First-principles data

According to r²SCAN, Zr2Fe2AsI (R3m, no. 160) (under +3.6% shear between [1-100] and [0001]) has a calculated band gap of 0.88 eV. According to MACE-MPA-0 (machine-learned potential), LiRuZn2 (Fm-3m) has a Hill-averaged shear modulus GH of 32.48 GPa, a Young's modulus E in the Hill approximation of 87.05 GPa, a C11 of 107.0 GPa, a C12 of 82.43 GPa, a C44 of 60.72 GPa and an isotropic Poisson ratio (VRH) of 0.340. According to r²SCAN, a two-dimensional crystal of CrOBr (-1.5% in-plane biaxial strain) has a maximum spin magnetic moment on a single atom of 2.888 μB. According to DFT-LDA, CdAl2 (P-3m1, no. 164) has a mean atomic volume of 17.7 Å^3/atom. According to GGA-PBEsol, LiInCl2 (R-3m) (at 9 GPa) has a mean atomic volume of 17.8 Å^3/atom. According to r²SCAN, HgInGaTe4 (I-4, no. 82) has a C13 of 23.63 GPa, a C33 of 41.13 GPa, a C44 of 22.17 GPa, an isotropic Poisson ratio (VRH) of 0.272, a polycrystalline longitudinal elastic wave velocity vl of 2.780 km s⁻¹ and a transverse sound velocity vt of the polycrystalline aggregate of 1.556 km s⁻¹. According to GGA-PBEsol, Cs2AgYCl6 (Fm-3m) has an E_f of -1.90 eV/atom. According to GGA-PBE, BaGaGeH (P3m1, no. 156) (ε_biax = +4.5% in the (11-20) plane) has a lowest optical phonon frequency at Γ (imaginary shown as negative) of 76.87 cm-1. At the DFT-LDA level, ordered InTe0.25Se0.5S0.25 (P3m1, no. 156) (remark: doubtful: the gap is so narrow that the bands may be crossed or inverted) shows a calculated min. direct gap of 0.087 eV. According to r²SCAN, AlBN2 (P3m1, no. 156) (ε_biax = -4.5% in the (0001) plane) has a calculated band gap of 4.16 eV. At the DFT-LDA level, Mo5B2Si (I4/mcm, no. 140) (under 5 GPa pressure) shows a D(E) averaged from about 0.4 eV below to about 0.4 eV above EF of 0.621 states/eV per atom. At the PET-OMat-S+D3(BJ) (machine-learned potential) level, ZrPtS4 (C2/m, no. 12) shows a lowest optical phonon frequency at Γ (imaginary shown as negative) of -83.67 cm-1. At the GGA-PBEsol level, ordered Sn0.5Ge0.25Si0.25O2 (C2, no. 5) (+1.5% [100] uniaxial strain) shows a longest center-to-vertex distance in the O coordination polyhedron of 1.965 Å. At the GGA-PBE level, Cd3Cu3P4 (P-42m, no. 111) (under 8 GPa pressure) shows a change in cell volume of -8.676 %. According to GGA-PBEsol, PdFe (Pm-3m, no. 221) (remark: not the ground state) has a maximum spin magnetic moment on a single atom of 3.038 μB. Experimentally, PdFe (CuAuI type, P4/mmm) has an ordered moment of 2.85 μB (for Fe). According to GGA-PBE, CaB6 (Pm-3m) (+1.6% biaxial strain in the (110) plane) has a mean atomic volume of 10.4 Å^3/atom. When unstrained CaB6 (Pm-3m) is measured, the volume is 10.21 Å³/atom (diffraction).